Simulation summary

We ran SCAN+rVV10 on A15 V3Pd [Pm-3n, no. 223] and found that its volume is 13.4 Å³ per atom. When it is measured, the volume is 13.96 Å³/atom (diffraction).
When Nb3Sn2 [P4/mbm, no. 127] is calculated with PBEsol, the volume is 19.3 Å³ per atom.